Q: What does GGA-PBEsol give for KCl<sub>2</sub>F (P4/mmm)?
A: The softest optical mode frequency at q = 0 (negative if unstable) is 67.05 1/cm, the ε<sub>∞</sub> (isotropic average) is 3.149, the static refractive index n(0) averaged over directions is 1.774 and the Δn (n<sub>e</sub> − n<sub>o</sub>) is 0.826.

Task: estimate the GGA-PBEsol result for RhRbCs<sub>2</sub>F<sub>6</sub> (R-3) (strained +0.75% in shear between [11-20] and [0001]).
Answer: softest optical mode frequency at q = 0 (negative if unstable) 14.74 1/cm, ε<sub>∞</sub> (isotropic average) 2.560 and static refractive index n(0) averaged over directions 1.600

Task: estimate the PET-MAD-S 1.6 (machine-learned potential) result for PdSrTe (P-6m2).
Answer: softest optical mode frequency at q = 0 (negative if unstable) 76.46 1/cm

Q: What does GGA-PBEsol give for GdGa3O6 (R3) (+1.2% uniaxial strain along [0001])?
A: The softest optical mode frequency at q = 0 (negative if unstable) is 124.3 1/cm.

Task: estimate the GGA-PBEsol result for ZnRh<sub>2</sub>TiLa (I-4m2) (cell parameters taken from LaTiPt<sub>2</sub>Zn).
Answer: softest optical mode frequency at q = 0 (negative if unstable) 80.49 1/cm

Task: estimate the GGA-PBEsol result for MgGeSe<sub>2</sub> (R-3m).
Answer: softest optical mode frequency at q = 0 (negative if unstable) 69.46 1/cm, average κ<sub>L</sub> at 300 K 2.296 W m⁻¹ K⁻¹, lattice contribution to the thermal conductivity normal to the c axis at 300 K 2.282 W m⁻¹ K⁻¹, κ<sub>L</sub> along the c axis at 300 K 2.326 W m⁻¹ K⁻¹ and orientation-averaged phonon thermal conductivity at 300 K for isotopically pure material 2.329 W m⁻¹ K⁻¹

Task: estimate the PET-MAD-S 1.6 (machine-learned potential) result for TiSnSe2Te2 (C2/m) (on the lattice of HfSnSe2Te2) (remark: doubtful: it relaxed to a cell whose proportions differ from the given one's by over 8%).
Answer: softest optical mode frequency at q = 0 (negative if unstable) -75.81 1/cm

Q: What does GGA-PBEsol give for PbIrZrLi (F-43m)?
A: The softest optical mode frequency at q = 0 (negative if unstable) is 134.7 1/cm, the ε<sub>∞</sub> (isotropic average) is 18.96, the static refractive index n(0) averaged over directions is 4.354 and the Δn (n<sub>e</sub> − n<sub>o</sub>) is 0.000.

Q: What does r²SCAN give for Sn2Ge3S2Se3 (R3m) (at 0.5 GPa)?
A: The softest optical mode frequency at q = 0 (negative if unstable) is 35.42 1/cm.

Task: estimate the r²SCAN result for ordered Mg<sub>0.25</sub>Hg<sub>0.125</sub>Zn<sub>0.625</sub>Se (P3m1).
Answer: softest optical mode frequency at q = 0 (negative if unstable) 17.57 1/cm

Task: estimate the r²SCAN result for manganese diboride (P6<sub>3</sub>/mmc) (cell parameters taken from WB<sub>2</sub>).
Answer: softest optical mode frequency at q = 0 (negative if unstable) 103.3 1/cm

Task: estimate the r2SCAN+D3(BJ) result for Ti<sub>3</sub>Sr<sub>4</sub>O<sub>10</sub> (I4/mmm) (ε<sub>biax</sub> = -0.5% in the (001) plane).
Answer: softest optical mode frequency at q = 0 (negative if unstable) 75.86 1/cm, ε<sub>∞</sub> (isotropic average) 5.094, static refractive index n(0) averaged over directions 2.257 and Δn (n<sub>e</sub> − n<sub>o</sub>) -0.043
Experimentally, unstrained Ti3Sr4O10 (I4/mmm) has an electronic permittivity of 4.7 (powder, infrared reflectivity fit).